Computed values

formula & space group & system & theory & mean atomic volume [A^3/atom] & lab value \\
\hline
LiZnP & #216 & - & DFT (PBEsol) & 15.2 & volume = 16.08 Å³/atom (diffraction) \\
YGa2 & #191 & - & PET-OMAD-S (machine-learned potential) & 20.2 & volume = 21.10 Å³/atom (diffraction) \\
fcc Ca & #225 & - & MEAM (force field) & 43.4 & volume = 43.93 Å³/atom (298 K, diffraction) \\
AlGaP2 & #115 & - & PET-OMAD-S (machine-learned potential) & 20.3 & - \\
L12 PdAu3 & - & - & DFT (PBEsol) & 16.3 & - \\
Cu2O & Pn-3m & at 15 GPa & DFT (PBEsol) & 11.5 & Cu2O (Pn-3m) at ambient pressure: volume = 12.97 Å³/atom (diffraction) \\
HfSiC2 & #160 & +2.4% biaxial strain in the (0001) plane & SCAN & 13.5 & - \\
zinc-blende InP & F-43m & at 3 GPa & DFT-LDA & 23.8 & InP (F-43m) at ambient pressure: volume = 25.27 Å³/atom (diffraction) \\